Crystal	Space group	Case	Theory	Remark	Result	lab value
NiCuIn	F-43m, No. 216	lattice fixed to that of NiAuIn	MS2	-	computed bandgap energy 0.00 eV	-
ScS	P63/mmc, No. 194	-	HSE06	-	mean atomic volume 17.8 Å^3/atom	ScS (Fm-3m): volume = 17.23 Å³/atom (diffraction)
ordered PbSe0.5S1.5	Pm, No. 6	-	SG4	-	ΔEf -0.22 eV per atom	-
Rb2ZrCl2Br4	C2/m, No. 12	-	PET-MAD-S 1.6+D3(BJ) (machine-learned potential)	-	bulk modulus B0 17 GPa	-
MgTlO6I	P312, No. 149	external pressure of 4 GPa	HSE06	-	computed bandgap energy 2.26 eV	-
SnPt2Se6	P-3m1	-	rVV10	-	elastic modulus C33 38.40 GPa; elastic modulus C44 14.54 GPa; Poisson's ratio νH in the Hill approximation 0.298	-
YScIn2N4	P4/mmm	+3.6% biaxial strain in the (001) plane	r2SCAN	-	ε⊥ (normal to the (001) plane) -2.498 %	-
HfO2	Pca21, No. 29	-	r2SCAN	without LO-TO splitting	highest Γ-point phonon frequency 741 cm^-1	HfO2 (P21/c): highest zone-centre phonon = 773 cm⁻¹ (Raman scattering)
WP2	Immm, No. 71	-	vdW-DF	-	mean atomic volume 15.9 Å^3/atom	WP2 (Cmc21): volume = 14.64 Å³/atom (diffraction)
TeO3	R-3c, No. 167	-	MN12-SX	-	computed bandgap energy 3.24 eV	band gap = 3.25 eV (VF3-type rhombohedral (phase I, beta-TeO3), powder)
Tl3CO3F	P63/m, No. 176	-	LDA	-	reciprocal of the direction-averaged inverse hole effective mass 0.985 m0	-
ZnO	P63/m, No. 176	-	PBEsol	-	mean atomic volume 14.2 Å^3/atom	ZnO (P63mc): volume = 11.90 Å³/atom (298 K, diffraction)